Task: estimate the DFT-LDA result for Al₃Ga₂N₅ (R3m, rhombohedral) (biaxially strained by -3.6% in the (0001) plane).
Answer: theoretical electronic band gap 2.79 eV
Experiment gives Al3Ga2N5 (alloy, P63mc) a band gap of 5.0 eV (film, 10 K, band-edge photoluminescence peak).

Task: estimate the TPSSh result for InMgI₂Cl (P4/mmm, tetragonal).
Answer: theoretical electronic band gap 2.79 eV

Q: What does MS-PBEl give for bcc tantalum (uniaxially strained by +2.4% along [111])?
A: The theoretical electronic band gap is 0.00 eV.
Experiment gives unstrained Ta (Im-3m) a band gap of 0 eV (a metal, no gap).

Task: estimate the vdW-DF-cx result for Au₂Mn (I4/mmm, tetragonal) (using the TiAu₂ cell parameters).
Answer: theoretical electronic band gap 0.00 eV

Q: What does HSE give for Zn₂SSe (R3m, rhombohedral)?
A: The theoretical electronic band gap is 2.63 eV.

Q: What does GGA-PBEsol give for Ba2Sc2Ag2S4TeSe (Amm2)?
A: The theoretical electronic band gap is 0.60 eV.

Task: estimate the HSE12s result for Hg₂Au₂YMg (P3̄m1, trigonal).
Answer: theoretical electronic band gap 0.00 eV

Task: estimate the r²SCAN result for YLaCN₂O₂ (P3m1, trigonal) (at p = 5 GPa).
Answer: theoretical electronic band gap 4.29 eV